How well do first-principles methods describe Nd3CoGaS7 (P63)?

Lattice constant c. Calculations give 6.245 Å with DFT (PBE). Experiment gives 6.06 Å (powder XRD).

Lattice constant a. Calculations give 9.825 Å with DFT (PBE). Measurements give 9.82 Å (powder XRD).